Lattice constant a: theory against experiment

Ca5Ge3H (I4/mcm): calculated: r2SCAN meta-GGA 7.722 Å; DFT (PBE) 7.756 Å | expt.: 7.722 Å
D019 Fe3Ge (P63/mmc): calculated: DFT (PBEsol) 5.058 Å; r2SCAN meta-GGA 5.17 Å; DFT (PBE) 5.147 Å | expt.: 5.169 Å (diffraction); 5.19 Å (hexagonal D0_19 (ε))
Pr4NiCd (F-43m): calculated: DFT (PBE) 14.05 Å | expt.: 13.902 Å (Guinier powder X-ray diffraction)
AgCuSe (P4/nmm): calculated: DFT (PBEsol) 4.068 Å | expt.: 4.07 Å (eucairite); 4.08 Å (Cu2Sb type)